Calculated properties

Compound  Space group  Functional  Calculated direct band gap [eV]  Calculated electronic band gap E_g with SOC included [eV]  experiment
NaGe3P3  Pmc2_1  DFT-HSE06  2.07  1.80  optical gap 2.06 eV (at an unstated temperature, by diffuse reflectance)